DFT results

[mBJ] ordered Ga0.25Al0.75P0.25As0.75 (R3m, No. 160), Si substitutional on Ga (Si_Ga), substitution level 1/4 (remark: doubtful: the moment doesn't fit the electron count, so bands are partly filled on this k-mesh): net spin magnetization integrated over the cell = 0.761 μ_B, highest spin magnetic moment among all atomic sites = 0.061 μ_B
[AM05] wurtzite BP(10-10), 11.0 Å thick film: electron affinity χ = 4.33 eV
[r²SCAN] InC (Fm-3m, No. 225), neutral B interstitial (B_i), 32-atom cell, In-rich growth conditions: formation energy E_f = -0.35 eV
[revPBE] Li2BaMgP2O8 (P-3, No. 147), Ge substitutional on P (Ge_P), substitution level 1/6: calculated largest eigenvalue gap in the neighborhood of the Fermi level = 5.513 eV, calculated gap between the highest occupied and lowest unoccupied levels = 0.000 eV
[GGA-PBEsol] ordered Al0.5Ga0.5Te0.5Se0.5, ultrathin sheet (remark: doubtful): electron affinity χ = 3.79 eV
[r²SCAN] ordered In0.75Al0.25N (Pm, No. 6), O substitutional on N (O_N) (next to 1 Al and 3 In), substitution level 1/16: lattice parameter a = 5.587 angstrom, b lattice parameter = 3.418 angstrom, cell parameter along the c axis = 5.979 angstrom, mean distance between the dopant and its 4 nearest neighbours = 2.139 angstrom, volumetric strain based on volume per atom = 0.623 %
[PBE+D3] ε-Cu3Sn (Pmmn), (100) surface, 4.2 Å film (remark: doubtful: it includes the strain energy of another functional's geometry): E_surf = 1.32 J/m2
[GGA-PBE] LiAuSn, (10-10) film, about 8 Å thick, with Zn for the outermost Sn: mean NN distance = 2.761 angstrom, thickness between the outermost atoms = 6.841 angstrom, distance from a substituent to the closest unsubstituted atom of the slab = 2.590 angstrom
[GGA-PBEsol] In3P2As (I4/mmm), Si substituting for In (next to 1 As and 5 P), 1 in 15: DOS within ~0.4 eV of E_F = 0.441 states/eV per atom
[PBE+D4] Au2S3(010) (Fdd2, No. 43), 10.8 Å thick film: electron affinity χ = 4.89 eV
[LDA] Al8C3SiGe2 (Cm, No. 8): E_f = 0.15 eV/atom
[GGA-PBEsol] ordered Cd0.5Zn0.5S0.75Se0.25 (P3m1, No. 156), neutral Cd-on-Zn antisite defect (Cd_Zn) (site 3 of 4), relative to the pure elements, supercell of 48 atoms: formation energy E_f = 0.19 eV
[GGA-PBE] LiF2H (R-3m, No. 166), Cd substitutional on Li (Cd_Li), substitution level 1/16: lattice parameter a = 3.120 angstrom, cell parameter along the c axis = 13.32 angstrom, mean distance between the dopant and its 6 nearest neighbours = 2.492 angstrom, volumetric strain based on volume per atom = 5.716 %
[LDA] TiGeSi, (010)-oriented film, approximately 8 Å thick, indexed in the ordered unit cell, with Ta on the outermost Ge sites: electron work function = 4.09 eV
[r²SCAN] ordered TaAs0.5P0.5(010) (Imm2, No. 44), 3.4 Å thick film (remark: doubtful: it includes the strain energy of another functional's geometry): E_surf = 1.87 J/m2
[GGA-PBE] ordered Ba0.5Sr0.5TiO3 (Cm, No. 8), Ca substitutional on Ba (Ca_Ba), substitution level 1/4 (remark: doubtful: the cells may differ in a second way, such as a distortion that only some of them made, so their differences needn't come from the stated change): calculated largest eigenvalue gap in the neighborhood of the Fermi level = 1.879 eV, calculated gap between the highest occupied and lowest unoccupied levels = 1.879 eV; vs experiment: Ba0.5Sr0.5TiO3 (alloy, Pm-3m): optical gap = 3.96 eV (film)
[GGA-PBE] L11 CoPt: cell volume per atom = 13.6 A^3/atom; vs experiment: CoPt (P4/mmm): volume = 13.34 Å³/atom (diffraction)
[GGA-PBEsol] L11 NiCu (R-3m): average v_F = 3.496 10⁵ m/s
[MACE-MPA-0 (machine-learned potential)] LaYO3(001) (C2/m, No. 12), 22.9 Å thick film: E_surf = 0.68 J/m2
[HSE06@PBE] MgSiN2(11-20) (P3m1, No. 156), 7.7 Å thick film: calculated bandgap = 3.04 eV; vs experiment: bulk MgSiN2 (wurtzite-type superstructure, orthorhombic, Pna21): band gap = 5.6 eV (powder, X-ray absorption and emission spectroscopy)
[GGA-PBE] Mg2SnSiN4 (I-4): directional harmonic mean hole mass ⟨1/m_h*⟩⁻¹ = 1.091 m₀, G_VRH = 77.53 GPa, polycrystalline Young's modulus (Hill) = 197.3 GPa, elastic stiffness c11 = 218.5 GPa, elastic stiffness c12 = 95.91 GPa
[r2SCAN+D3(BJ)] AgCu3O2 (R-3m, No. 166), neutral missing Ag atom (v_Ag), relative to the pure elements, supercell of 24 atoms: formation energy E_f = 0.71 eV
[PBEsol+U] Sr2ZnTeO6 (Fm-3m, No. 225): low-frequency dielectric constant = 22.2; vs experiment: Sr2ZnTeO6 (C2/m): static permittivity = 14.1 (powder)
[GGA-PBE] NaCuO2 (C2/m, No. 12), F substitutional on O (F_O), F doping level: 8.33% (remark: doubtful: the moment doesn't fit the electron count, so bands are partly filled on this k-mesh): net spin magnetization integrated over the cell = 0.770 μ_B, highest spin magnetic moment among all atomic sites = 0.204 μ_B
[GGA-PBEsol] CuPt-ordered In2AsSb (R3m), (11-20) surface, 11.1 Å film: electron affinity χ = 4.24 eV
[GGA-PBEsol] ZrS2 (P21/c), (001) surface, 12.4 Å film: mean NN distance = 2.474 angstrom, distance between the top and bottom atomic planes of the slab = 11.73 angstrom, shortest nearest-neighbor distance = 2.351 angstrom
[AM05] Sr4Hf4Pb4BiAs (P1, No. 1): E_f = -0.37 eV/atom
[GGA-PBE] alpha-Ge3N4, S substitutional on N (S_N) (site 3 of 4), substitution level 1/16: net spin magnetization integrated over the cell = 1 μ_B, highest spin magnetic moment among all atomic sites = 0.518 μ_B
[GGA-PBEsol] MgSnN2 (R3m), O substituting for N (next to 3 Mg and 1 Sn), 1 in 14: energy of substitution = -3.46 eV
[PET-MAD-S 1.6 (machine-learned potential)] Sn2Ge2Se5O3, sheet (remark: doubtful: the cell and its end members may not have kept one structure): mixing enthalpy ΔH_mix with respect to SnGeO4 and SnGeSe4 in the same 2D structure = 188.1 meV per atom
[GGA-PBEsol] MgSiO3(100) (C2/m, No. 12), 5.2 Å thick film: mean NN distance = 1.769 angstrom, distance between the top and bottom atomic planes of the slab = 3.926 angstrom, shortest nearest-neighbor distance = 1.634 angstrom
[LDA] lautite (CuAsS) (Pnma, No. 62), (001) facet, 8.0 Å thick film: electron work function = 4.95 eV